How well do first-principles methods describe NdMg12 (I4/mmm)?

Volume: calculated: r2SCAN 23.87 Å³/atom | expt.: 24.24 Å³/atom (diffraction)